Calculated properties

| Crystal | Space group | System | Method | Remark | Cell volume per atom [Å3/atom] | lab value |
|---|---|---|---|---|---|---|
| HfTiSi | Ima2 | - | r2SCAN | - | 17.0 | - |
| Mg4Se3Te | Cm | - | PBEsol | - | 27.8 | - |
| Zn2CoNi | C2/m | - | PBEsol | - | 11.6 | - |
| MgTiTeO6 | P312 | - | SevenNet-0 (machine-learned potential) | - | 11.6 | - |
| Hg2Zn4S3Se3 | P3m1 | +1% uniaxial strain along [0001] | r2SCAN | - | 23.3 | - |
| AgPtAs | F-43m | - | HSE06 | - | 19.1 | - |
| LaAuZnGa2 | I-4m2 | - | HSE06 | - | 20.4 | - |
| LiMoOsIn | F-43m | - | mBEEF | - | 14.8 | - |
| oxygen difluoride | I4_1/amd | at 0.5 GPa | PET-OMat-S+D3(BJ) (machine-learned potential) | - | 15.7 | - |
| LaFeGe3 | I4mm | -0.75% biaxial strain in the (001) plane | SevenNet-0 (machine-learned potential) | - | 19.0 | unstrained LaFeGe3 (I4mm): volume 19.01 Å³/atom (295 K, diffraction) |
| Ag2Ga2SeSTe2 | P1 | - | HSE06 | - | 26.9 | - |
| VRu2Zn | Fm-3m | at 10 GPa | PBEsol | - | 12.6 | - |
| Ag2HgSnSSe3 | Cm | - | PBEsol | - | 26.4 | - |
| NiZnAs | F-43m | - | r2SCAN+rVV10 | - | 14.6 | - |
| Sn2SSe2Te | P3m1 | - | LDA | doubtful: it relaxed to a cell whose proportions differ from the given one's by over 8% | 24.8 | - |
| InNiBi | F-43m | - | r2SCAN | - | 21.7 | - |
| MgPd2Ga | Cmcm | - | PBEsol | - | 14.8 | - |
| Y2AlN3 | Immm | - | rev-vdW-DF2 | - | 12.7 | - |
| PdRhIn2 | Fm-3m | - | LDA | - | 16.2 | - |
| ordered Ga0.5Al0.5N | P2/m | - | r2SCAN | - | 8.8 | - |
| KTlTeSe4 | Cm | +2.4% biaxial strain in the (001) plane | PBEsol | - | 29.4 | - |
| tantalum diarsenide | P6_222 | - | r2SCAN | - | 16.7 | - |
| Mo2IrNi | P4/mmm | - | rMS-RPBEl | - | 13.8 | - |
| Mg2Pd2Al | Immm | +1.5% uniaxial strain along [001] | LDA | - | 16.9 | - |